We ran HSE06, as a correction to r2SCAN+rVV10 on monoclinic Ac<sub>5</sub>Mg<sub>2</sub>AlSi<sub>2</sub>N<sub>10</sub> (001) [P2<sub>1</sub>/m] and found that its HSE06 ionisation potential (IP) for the lowest-energy facet is 2.95 eV and its HSE06 electron affinity is 1.23 eV.
We ran HSE06 on orthorhombic Ti<sub>3</sub>O<sub>3</sub>N<sub>2</sub> [Cmcm] and found that its cell volume per atom is 11.3 Å³ per atom.
When hexagonal La (lanthanum) [P6/mmm] is calculated with r2SCAN+rVV10, the average surface energy of the equilibrium crystal shape is 0.93 J m-2, the relative area of the most exposed facet family in the Wulff construction is 38 %, the flatness of the Wulff polyhedron is 1.03, the elongation of the Wulff polyhedron is 1, the Wadell sphericity of the Wulff polyhedron is 0.97 and the formation energy of a 5-nanometer particle is 0.274 eV/atom.
We ran r2SCAN on rhombohedral YThN<sub>2</sub> [R-3m] and found that its magnetic moment is 0.00 μB per atom.
When orthorhombic PbGaF<sub>7</sub> [Imma] is calculated with DD-r2SCANH with spin-orbit coupling, the theoretical band gap is 8.21 eV.
We ran r2SCAN, against HSE06's band edges on a nitrogen-for-oxygen substitution in monoclinic PbCu<sub>2</sub>O<sub>2</sub> [C2/c] and found that its donor ionization energy ΔE<sub>D</sub> from the conduction band edge is 0.94 eV, its acceptor transition level of the dopant relative to the valence-band maximum is 0.86 eV and its min(E<sub>T</sub> − E<sub>V</sub>, E<sub>C</sub> − E<sub>T</sub>) for the deepest defect level is 0.73 eV.
We ran r2SCAN+rVV10 on monoclinic Ag<sub>2</sub>InGaSe<sub>2</sub>S<sub>2</sub> [C2] and found that its cell volume per atom is 24.2 Å³ per atom.
When cubic MnCo [Pm-3m] is calculated with r2SCAN, the modulus of elasticity in shear is 119 GPa and the Young's modulus is 300 GPa.
We ran a learned potential, on slabs that it relaxed and DFT didn't on cubic Ca<sub>6</sub>Sn<sub>2</sub>O [Fm-3m] (face: (1 0 0)) and found that its average surface energy of the equilibrium crystal shape from slabs relaxed with a machine-learned potential rather than DFT is 0.82 J m-2, its area fraction of the dominant facet family in the Wulff shape (MLIP-relaxed slabs, no DFT relaxation) is 76 %, its flatness of the Wulff construction from slabs optimized with a machine-learned interatomic potential and not with DFT is 1, its elongation of the Wulff polyhedron based on surface slabs relaxed by a machine-learned force field instead of DFT is 1, its sphericity of the equilibrium crystal shape from slabs relaxed with a machine-learning potential rather than DFT is 0.94 and its {100} contribution to the surface area of the equilibrium crystal shape (ECS), from slabs optimized with an ML potential rather than DFT is 3 %.
When cubic NiSn [P2<sub>1</sub>3] (no spin) is calculated with r2SCAN, the density is 9.17 g/cm^3, the cohesive energy (E<sub>coh</sub>) is 3.91 eV/atom and the N(E<sub>F</sub>) is 0.31 per eV per atom.
When hexagonal Ba<sub>3</sub>Ca<sub>2</sub>As<sub>3</sub> (0001) [P6<sub>3</sub>/mcm] is calculated with r2SCAN+rVV10 (remark: may be polar), the surface energy per unit area is 0.65 J m-2.
We ran r2SCAN+DMFT at 600 K with a fixed double counting, paramagnetic on TiTaFe4Al2 [P4/mmm] (double counting: fixed, kelvin: 600) and found that its paramagnetic DMFT band gap is 0.0 eV, its m*/m<sub>DFT</sub> from DMFT is 1.34, its coefficient of the T-linear electronic heat capacity per formula unit in DMFT is 27.8 mJ/(mol K²), its largest dynamically screened local magnetic moment along a single axis in the paramagnetic phase (DMFT) is 0.23 Bohr magnetons and its largest DMFT instantaneous on-site magnetic moment (z component) is 1.60 Bohr magnetons.
When SiTe2 [I-4] is calculated with r2SCAN, the E<sub>form</sub> is -0.07 eV/atom.
When chalcopyrite ZnGeP2 [I-42d] is calculated with r2SCAN for the defects, against the other code's G0W0 band edges, the p-type pinning level above the G0W0 valence band edge is 0.16 eV and the n-type dopability limit E<sub>C</sub> − E<sub>F</sub> (E<sub>C</sub> from one-shot GW) is 0.02 eV.
We ran r2SCAN+D4 on orthorhombic GeSe (germanium selenide) [Cmcm] and found that its E<sub>form</sub> is -0.22 eV/atom. In the lab, GeSe (Pnma) shows a formation enthalpy of -0.26066 eV/atom (298.15 K).
When GaAlN2 [F-43m] is calculated with r2SCAN, the density is 4.75 g/cm^3, the decomposition energy ΔE<sub>d</sub> (compound minus competing phases) is 20 meV/atom and the cohesive energy (E<sub>coh</sub>) is 5.12 eV/atom.
We ran HSE06 on orthorhombic MgGa<sub>3</sub>SnP<sub>5</sub> [C222<sub>1</sub>] and found that its theoretical minimum vertical gap between the valence and conduction bands is 2.03 eV and its theoretical electronic band gap E<sub>g</sub> with SOC included is 2.01 eV.
We ran r2SCAN on trigonal LiY<sub>7</sub>Ir<sub>16</sub>O<sub>48</sub> [P31m] and found that its theoretical band gap is 0.09 eV.
When ZnBeTe2 [R3m] is calculated with HSE06+D3, the cell volume per atom is 24.4 Å³ per atom.
When monoclinic ScInSnS<sub>3</sub> [P2<sub>1</sub>/m] is calculated with r2SCAN+rVV10, the E<sub>form</sub> is -1.19 eV/atom.
We ran r2SCAN on hexagonal LiF (lithium fluoride) [P6<sub>3</sub>/mmc] and found that its modulus of elasticity in shear is 53 GPa and its Young's modulus is 130 GPa. In experiments on LiF (Fm-3m), the shear modulus is 48.8 GPa and the Young's modulus is 112 GPa.
We ran HSE06 on rhombohedral CaHgO<sub>2</sub> [R-3m] and found that its theoretical band gap is 3.81 eV.
When trigonal CsY<sub>12</sub>Bi<sub>9</sub>Te<sub>6</sub> [P-31m] is calculated with r2SCAN+rVV10, the density is 6.20 g/cm^3, the decomposition energy ΔE<sub>d</sub> (compound minus competing phases) is 66 meV/atom, the cohesive energy (E<sub>coh</sub>) is 4.50 eV/atom and the N(E<sub>F</sub>) is 0.15 per eV per atom.
When hexagonal RbScO<sub>2</sub> [P6<sub>3</sub>/mmc] is calculated with DD-RSH-CAM, the bandgap calculated with the DD-RSH-CAM functional is 6.63 eV.
We ran HSE06 on tetragonal ordered Mg<sub>0.5</sub>Zn<sub>0.5</sub>O [I4<sub>1</sub>/amd] and found that its theoretical minimum vertical gap between the valence and conduction bands is 4.89 eV. Experimentally, Mg0.5Zn0.5O (alloy, P63mc) has a band gap of 4.5 eV (film).
When the (110) face of orthorhombic MoO<sub>2</sub> (molybdenum dioxide) [Pbcn] (slab: large) is calculated with RPBE, the DFT-RPBE adsorption energy E<sub>ads</sub> of H is -0.45 eV.
We ran r2SCAN on the (021) face of orthorhombic ScGe<sub>2</sub> (scandium digermanide) [Cmcm] and found that its surface energy per unit area is 1.14 J m-2.
When α-cobalt pyrophosphate is calculated with r2SCAN+U, the cell volume per atom is 11.1 Å³ per atom. In the lab, Co2P2O7 (C2/m) shows a volume of 11.36 Å³/atom (298 K, diffraction).
When tetragonal Sr<sub>8</sub>MgFe<sub>4</sub>WO<sub>20</sub> [P4/n] is calculated with r2SCAN+U, the mass loss as O<sub>2</sub> in the first decomposition step is 0.4 %.
We ran r2SCAN+rVV10 on rhombohedral Ra<sub>2</sub>P<sub>2</sub>S<sub>6</sub> (10-11) [R-3m] (remark: perhaps lowered by a distortion) and found that its surface energy per unit area is 0.31 J m-2.
We ran r2SCAN on Pb3CdRu4O14 [Pmna] (remark: the magnetic order is undecided) and found that its magnetic moment is 0.02 μB per atom.
We ran r2SCAN on Hf5Ti2N8 [Cmcm] and found that its cell volume per atom is 11.2 Å³ per atom.